| Formula | Symmetry | System | experimental value | Functional | Remark | Calculated band gap [eV] |
|---|---|---|---|---|---|---|
| Sr2As | I4/mmm | - | - | HSE06 | - | 0.0 |
| Cs2K2Mg4SbAs3 | I4mm | +1.5% biaxial strain in the (001) plane, other dimensions held | - | HSE06 | - | 1.5 |
| V3Mo2 | I4/mmm | - | - | HSE06 | - | 0.0 |
| Mg2Zn2SSe3 | Pmm2 | - | - | HSE06 | - | 3.0 |
| BaZrP2O8 | P-3m1 | - | - | HISS | - | 6.7 |
| InAl4Sb5 | I-4 | on the lattice of GaAl4Sb5 | - | GW (G0W0@PBEsol) | - | 1.5 |
| TiMoInC | P6_3mc | - | - | LAK | - | 0.0 |
| LaPd4Zn | F-43m | - | - | optB88-vdW | - | 0.0 |
| V4Cr | R-3m | [11-20]–[0001] shear strain: +2.25% | - | PBEsol | - | 0.0 |
| zinc metasilicate (ZnSiO3) | R32 | - | - | HSE06 | - | 5.3 |
| V4AuGa | Cmmm | - | - | HSE06 | - | 0.0 |
| VRuPtAu | Pmmm | - | - | SOGGA | - | 0.0 |
| Ta2NbSn2 | P4/mbm | - | - | HISS | - | 0.0 |
| FeNiP | P-62m | - | - | r²SCAN | - | 0.0 |
| V2CO | P4/mmm | - | - | r2SCAN+rVV10 | not the ground state; doubtful | 0.0 |
| Cu3Y2AlO6 | C2/m | - | - | r²SCAN | - | 2.6 |
| CsYZnSe3 | Cmcm | - | band gap = 2.29 eV ((001) face, optical) | DD-r2SCANH | - | 3.9 |
| HfZrPtSe6 | P3m1 | +3.38% shear strain between [11-20] and [1-100] | - | r2SCAN+D3(BJ) | - | 0.2 |
| Sr2SF2 | I4/mmm | - | - | HSE06 | - | 4.7 |
| YTlGeI6 | P312 | - | - | GW (G0W0@HSE06) | - | 4.1 |
| YNi2 | Fd-3m | parent lattice: CmNi2 | - | TM | - | 0.0 |
| chalcopyrite AgGaSe2 | I-42d | at 6 GPa | AgGaSe2 (I-42d) at ambient pressure: band gap = 1.83 eV | r²SCAN | - | 1.1 |
| MnIrCoGe | F-43m | pressurized to 12 GPa | - | HISS | - | 0.0 |
| BiSbSe2Te | P2_1/m | pressurized to 3 GPa | BiSbSe2Te (alloy, R-3m) at ambient pressure: band gap = 0.16 eV (300 K, onset of infrared transmittance) | sX-LDA | - | 0.4 |